DFT results

| compound | space group | case | experimental value | functional | remark | result |
|---|---|---|---|---|---|---|
| calcium carbide-II | - | - | - | rSCAN | - | computed smallest valence-to-conduction band gap at the same k-point 3.047 eV |
| CaSnSeO6 | P312 | - | - | r²SCANh | - | computed smallest valence-to-conduction band gap at the same k-point 4.080 eV |
| tetragonal Lu1 Nb1 O8 Si2 | I-4m2 | - | - | DD-r²SCANH | - | computed smallest valence-to-conduction band gap at the same k-point 5.221 eV |
| tetragonal Ga1 Ge1 K1 S4 | I-4 | same cell size and shape as KGaSnS4 | - | PBEsol+SOC | - | computed smallest valence-to-conduction band gap at the same k-point 2.614 eV |
| orthorhombic As4 Ga5 Sb1 | Imm2 | - | - | HSE06 | - | computed smallest valence-to-conduction band gap at the same k-point 0.909 eV |
| orthorhombic Ge1 O8 Si1 Sr4 | F222 | +0.75% [100]/[001] shear strain | - | B3LYP | - | computed smallest valence-to-conduction band gap at the same k-point 5.679 eV; E_strain 0.096 meV/atom; shear stress component 0.256 GPa |
| rhombohedral Cd1 Mg1 O2 | R3m | - | - | HSE06 | - | computed smallest valence-to-conduction band gap at the same k-point 2.172 eV |
| tetragonal Al2 Ga2 In1 P5 | I-4m2 | - | - | r2SCAN | - | computed smallest valence-to-conduction band gap at the same k-point 1.658 eV |
| SiSH2 | Cm | - | - | r²SCANh | - | computed smallest valence-to-conduction band gap at the same k-point 3.206 eV |
| tetragonal yttrium tantalate | I-4m2 | same cell size and shape as ScTaO4 | unstrained YTaO4 (C2/c): optical gap 5.0 eV (single crystal, absorption edge from Tauc plots of polarized transmittance) | r2SCAN | - | computed smallest valence-to-conduction band gap at the same k-point 3.696 eV |
| trigonal Hg1 Mg3 Se3 Te1 | P3m1 | - | - | vdW-DF-cx | - | computed smallest valence-to-conduction band gap at the same k-point 0.526 eV |
| AgNO3 | R-3c | - | - | HSEsol | - | computed smallest valence-to-conduction band gap at the same k-point 3.594 eV |
| CdSnSiO5 | C2/c | -0.8% uniaxial strain along [001] | - | HSEsol | - | computed smallest valence-to-conduction band gap at the same k-point 4.136 eV |
| trigonal Hg3 S5 Se3 Zn5 | P3m1 | ε_biax = +2.4% in the (0001) plane, all other strains zero | - | MS-PBEl | doubtful: the gap is so narrow that the bands may be crossed or inverted | computed smallest valence-to-conduction band gap at the same k-point 0.105 eV |
| Cs3RbAu2Sb2 | Pm | - | - | HSE06 | - | computed smallest valence-to-conduction band gap at the same k-point 1.635 eV |
| chalcopyrite ZnSiP2 | I-42d | -0.8% uniaxial strain along [100] | unstrained ZnSiP2 (I-42d): smallest direct gap 2.96 eV (298 K) | HSE06 | - | computed smallest valence-to-conduction band gap at the same k-point 2.062 eV; E_strain 0.438 meV/atom; axial stress under uniaxial loading (tensile positive) -0.865 GPa |
| orthorhombic Au2 Na4 P1 Sb1 | Amm2 | - | - | HSE06 | - | computed smallest valence-to-conduction band gap at the same k-point 0.740 eV |
| orthorhombic potassium oxide | Pnma | - | - | DD-r²SCANH+SOC | - | computed smallest valence-to-conduction band gap at the same k-point 5.360 eV |
| CdZn2O3 | P63mc | on the lattice of MgZn2O3 | - | r2SCAN | - | computed smallest valence-to-conduction band gap at the same k-point 0.545 eV |
| orthorhombic As4 Ca2 Cs1 Rb3 Sr2 | Fmm2 | pressure: 0.5 GPa | - | r2SCAN | - | computed smallest valence-to-conduction band gap at the same k-point 1.733 eV |
| InAl3P2Sb2 | Cm | +1.5% shear strain between [010] and [001] | - | rVV10 | - | computed smallest valence-to-conduction band gap at the same k-point 0.637 eV |
| triclinic Bi4 O7 | P-1 | biaxially strained by -1.5% in the (100) plane | unstrained Bi4 O7 (P-1): band gap 1.89 eV (optical gap quoted from earlier work) | r²SCAN+D4 | - | computed smallest valence-to-conduction band gap at the same k-point 1.620 eV |
| cubic Ca6 Hf1 S8 | Fm-3m | - | - | HSE06 | - | computed smallest valence-to-conduction band gap at the same k-point 3.284 eV |
| tetragonal Cd1 Pb2 S1 Se2 | I4mm | - | - | TASK | - | computed smallest valence-to-conduction band gap at the same k-point 1.899 eV |
| Ge5Si3 | R3m | +2.4% uniaxial strain along [11-20], other dimensions held | - | HSEsol | - | computed smallest valence-to-conduction band gap at the same k-point 1.051 eV; E_strain 6.617 meV/atom; axial stress under uniaxial loading (tensile positive) 4.052 GPa |
| PNO2F6 | Cmmm | at 0.5 GPa | - | LDA | - | computed smallest valence-to-conduction band gap at the same k-point 3.014 eV |
| Cu2ZnSnS4 | I-42m | - | - | HSE06 | - | computed smallest valence-to-conduction band gap at the same k-point 1.158 eV |
| InN | R3m | - | InN (P63mc): band gap 0.7 eV (300 K, direct) | HSE06 | - | computed smallest valence-to-conduction band gap at the same k-point 0.549 eV |
| monoclinic Ba2 Bi1 O6 Ta1 | C2/m | biaxially strained by +1% in the (100) plane | Ba2 Bi1 O6 Ta1 (R-3): band gap 3.2 eV (film, 40 nm, optical absorption) | PBEsol | - | computed smallest valence-to-conduction band gap at the same k-point 2.417 eV |
| tetragonal lithium gallium selenide | P-4m2 | - | LiGaSe2 (Pna21): band gap 3.34 eV (single crystal, 298 K) | HISS | - | computed smallest valence-to-conduction band gap at the same k-point 2.804 eV |
| rhombohedral Al2 Ga1 In2 Sb5 | R3m | - | - | HISS | - | computed smallest valence-to-conduction band gap at the same k-point 0.916 eV; hole conductivity effective mass (directional harmonic mean) 0.144 m₀ |
| tetragonal Ge1 Rb2 Se4 Zn1 | I-42m | biaxially strained by -2% in the (100) plane | - | r2SCAN | - | computed smallest valence-to-conduction band gap at the same k-point 2.432 eV |